Computed values

Task: estimate the Stillinger-Weber (force field) result for Cd3Zn3S2Se4 in Cm (remark: without LO-TO splitting).
Answer: highest phonon wavenumber at q = 0 (without LO–TO splitting) 413 1/cm

Q: What does SevenNet-0 (machine-learned potential) give for rhombohedral Mo3TaO8 in No. 148 (remark: without LO-TO splitting)?
A: The highest phonon wavenumber at q = 0 (without LO–TO splitting) is 639 1/cm.

Q: What does GFN1-xTB (tight binding) give for tetragonal PtS (platinum(II) sulfide) in No. 131 (biaxially strained by +1.5% in the (001) plane) (remark: doubtful: it relaxed to a cell whose proportions differ from the given one's by over 8%; without LO-TO splitting)?
A: The highest phonon wavenumber at q = 0 (without LO–TO splitting) is 375 1/cm.

Measurements on YTaO4 (C2/c) at ambient pressure find a highest zone-centre phonon of 825 cm⁻¹ (powder, Raman at room temperature).
Q: What does PBEsol give for tetragonal YTaO4 (yttrium tantalate) in No. 115 (at 5 GPa) (remark: without LO-TO splitting)?
A: The highest phonon wavenumber at q = 0 (without LO–TO splitting) is 685 1/cm.